DFT results

NaZnSeH in R-3m, No. 166 by r2SCAN → heat of formation -0.71 eV/atom
ordered Sn0.5Si0.5HfO4 in P2/m, No. 10 by r2SCAN → calculated energy gap 2.95 eV
2H-NbS2 in P63/mmc, No. 194, (0001) plane strained biaxially by -1.2% by BEEF-vdW → electronic density of states near the Fermi level (within about 0.2 eV) 0.905 states/eV per atom, energy relative to the unstrained structure 4.423 meV per atom, mean in-plane stress (negative in compression) -2.758 GPa
Cs2CdTe2 in Ibam, No. 72 by r2SCAN → frequency of the lowest Γ-point optical mode (negative values denote imaginary frequencies) 37.82 cm⁻¹, ⟨ε∞⟩ 4.309, directionally averaged long-wavelength refractive index 2.076
NbTiN in P4/nmm, No. 129 by SevenNet-l3i5 (machine-learned potential) → frequency of the lowest Γ-point optical mode (negative values denote imaginary frequencies) 112.7 cm⁻¹
SrNiSeO6 in P312, at 2 GPa by HSE06 → calculated energy gap 3.13 eV
Sr2CaS3 in P-3m1 by LDA → calculated direct band gap 2.837 eV
CuAu-ordered CuInSe2 by r2SCAN → cell volume per atom 24.6 A^3/atom [observed: CuInSe2 (I-42d): volume 24.30 Å³/atom (293 K, diffraction)]
δ-AuSn in P63/mmc, +1% uniaxial strain along [11-20] by r2SCAN (remark: doubtful: the k-mesh, or the interpolation on it, may be too coarse) → lattice constant c 5.594 angstrom, density ρ 11.38 g cm⁻³, minimum first-shell coordination distance d_min of Au 2.797 angstrom, distance from gold to the furthest atom in its first coordination sphere 2.881 angstrom, average transverse strain -0.453 % [observed: unstrained AuSn (B8_1, P63/mmc): a = 4.322, c = 5.522 Å; unstrained AuSn (δ, NiAs type, P63/mmc): density 11.74 g/cm³]
AgZn2InO4 in I-42m, No. 121 by SevenNet-0 (machine-learned potential) → G_Hill 21.89 GPa, Hill-averaged Young's modulus 61.48 GPa, C11 118.3 GPa, C12 97.02 GPa, C13 99.75 GPa, C33 138.7 GPa
SnO2 in I4/m, on the lattice of PbO2 by HSE06 (remark: without LO-TO splitting) → ω_max(Γ) 630 cm⁻¹ [observed: unstrained SnO2 (rutile, P42/mnm): highest zone-centre phonon 782 cm⁻¹ (single crystal, B2g, Raman active)]
GeSi5C6 in P31m by PBEsol → frequency of the lowest Γ-point optical mode (negative values denote imaginary frequencies) 220.2 cm⁻¹, lattice thermal conductivity (κxx + κyy + κzz)/3 at room temperature 222.0 W m-1 K-1, in-plane (⊥ c) lattice thermal conductivity at room temperature 220.2 W m-1 K-1, phonon thermal conductivity along the c-axis at room temperature 225.7 W m-1 K-1, Tr(κL)/3 at room temperature with zero isotopic mass variance 264.7 W m-1 K-1
NaGeNO in Pmmn, No. 59 by HSE06 → frequency of the lowest Γ-point optical mode (negative values denote imaginary frequencies) -257.6 cm⁻¹
Ga2AlBN4 in P-42m, No. 111, (001) plane strained biaxially by +0.75% by r2SCAN → strain perpendicular to the (001) plane -0.724 %
BaLu2Se4 in Fd-3m, No. 227 by r2SCAN → cell volume per atom 32.6 A^3/atom [observed: BaLu2Se4 (Pnma): volume 27.54 Å³/atom (293 K, diffraction)]
ScRhH6 in R-3m by PET-OMat-S (machine-learned potential) → G_Hill 34.37 GPa, Hill-averaged Young's modulus 90.15 GPa, C11 183.7 GPa, C12 36.87 GPa, C13 23.61 GPa, C33 182.1 GPa
ordered Al0.5Ga0.5VO4 in Cm, No. 8 by PET-MAD-S 1.6 (machine-learned potential) → cell volume per atom 11.0 A^3/atom
Y2In in P63/mmc, No. 194, uniaxially strained by -1.2% along [1-100] by r²SCAN+SOC → electronic density of states near the Fermi level (within about 0.2 eV) 1.290 states/eV per atom, energy relative to the unstrained structure 0.655 meV per atom, axial stress under uniaxial loading (tensile positive) -0.653 GPa
Mg3Cu2Ag3 in P-62m, No. 189 by SevenNet-0 (machine-learned potential) → heat of formation -0.13 eV/atom
InBi in P4/nmm, No. 129, (001) plane strained biaxially by +0.8% by HSE06 → average electron speed at the Fermi level 7.244 10⁵ m/s, energy relative to the unstrained structure 0.578 meV per atom, mean in-plane stress (negative in compression) 0.472 GPa
MnCoNiSn in F-43m, on the lattice of MnCoNiAl by HISS → electronic density of states near the Fermi level (within about 0.2 eV) 0.111 states/eV per atom, spin polarization ratio near the Fermi energy 85.59 %, highest spin moment of any atom 4.056 μB
KLaTe2 in R-3m, No. 166 by PET-OMat-S+D3(BJ) (machine-learned potential) → cell volume per atom 37.6 A^3/atom [observed: volume 38.36 Å³/atom (diffraction)]
tetragonal CoFe by LDA → net spin moment 0.00 μ_B/atom [observed: CoFe (CuZn type, Pm-3m): saturation moment per atom 2.35 μB (0 K, ordered state)]
ordered Cd0.75Zn0.25Te0.75S0.25 in Pmm2, No. 25, uniaxially strained by -2% along [001] by HSE06 → distance from sulfur to the furthest atom in its first coordination sphere 2.562 angstrom, average transverse strain 0.783 %